Simulation summary

* Hf2NbCN2 (space group Imm2, No. 44): PET-OMat-S (machine-learned potential) lowest Γ-point phonon frequency excluding acoustic modes (imaginary reported as negative) 116.9 cm-1
* ScY2AlN4 (space group Cmmm, No. 65): PET-OMAD-S (machine-learned potential) lowest Γ-point phonon frequency excluding acoustic modes (imaginary reported as negative) -211.7 cm-1
* Ga2AlC2 (space group I4/mmm, No. 139): PBEsol lowest Γ-point phonon frequency excluding acoustic modes (imaginary reported as negative) -64.49 cm-1
* wurtzite SiC, under biaxial strain of -1.5% in the (10-10) plane: PBEsol lowest Γ-point phonon frequency excluding acoustic modes (imaginary reported as negative) 250.3 cm-1, average electronic part of the relative permittivity 7.090, direction-averaged n(0) 2.663; vs experiment: unstrained SiC (2H, P63mc): refractive index = 2.6686 (at 500 nm); unstrained SiC (P63mc): electronic permittivity = 6.51 (in the basal plane, long-wavelength limit of Cauchy fit to measured indices)
* SrSi2 (space group R-3m): MACE-MPA-0 (machine-learned potential) lowest Γ-point phonon frequency excluding acoustic modes (imaginary reported as negative) 91.86 cm-1
* NbSTe (space group P-6m2, No. 187), lattice fixed to that of TiSTe: rVV10 lowest Γ-point phonon frequency excluding acoustic modes (imaginary reported as negative) 21.23 cm-1
* NaLiClBr (space group R3m, No. 160), -2.25% strain along [0001], no Poisson relaxation: PBE lowest Γ-point phonon frequency excluding acoustic modes (imaginary reported as negative) 86.15 cm-1, average electronic part of the relative permittivity 2.927, direction-averaged n(0) 1.711, optical birefringence (extraordinary minus ordinary) -0.012
* α-GeTe (space group R3m, No. 160), under biaxial strain of -1.6% in the (0001) plane: LDA lowest Γ-point phonon frequency excluding acoustic modes (imaginary reported as negative) 101.0 cm-1
* Cu3Al (space group P4/mmm, No. 123), [001] axis strained uniaxially by -1.5%: PET-OMat-S (machine-learned potential) lowest Γ-point phonon frequency excluding acoustic modes (imaginary reported as negative) 146.7 cm-1
* Cd8S5Se3 (space group P3m1, No. 156): r2SCAN lowest Γ-point phonon frequency excluding acoustic modes (imaginary reported as negative) 18.05 cm-1
* zinc-blende InP (space group F-43m), +2.4% shear strain between [110] and [001]: PET-OMAD-S (machine-learned potential) lowest Γ-point phonon frequency excluding acoustic modes (imaginary reported as negative) 293.5 cm-1
* InAlAsSb (space group Pm, No. 6): PBE lowest Γ-point phonon frequency excluding acoustic modes (imaginary reported as negative) 42.23 cm-1